Calculated properties

Within r²SCAN+rVV10, Cs2PbO3 (Cmcm) is found to have a magnetic moment of 0.00 μB/atom.

Within r²SCAN+rVV10, Cu$_{3}$BeI$_{5}$ (P1) is found to have a crystallographic density D$_{x}$ of 5.49 g/cm³, an E$_{hull}$ (compound itself excluded from the hull) of 26 meV per atom and a cohesive energy of 2.94 eV/atom.

Within r2SCAN meta-GGA, Cu$_{2}$GeSe$_{3}$ (copper germanium selenide) (C2) is found to have an atomic volume of 21.7 Å³/atom. Measurements on Cu2GeSe3 (Cc) find a volume of 21.48 Å³/atom (293 K, diffraction).

Within r2SCAN meta-GGA, Y$_{2}$CdO$_{2}$Br$_{4}$ (P2$_{1}$/m) is found to have an atomic volume of 24.1 Å³/atom.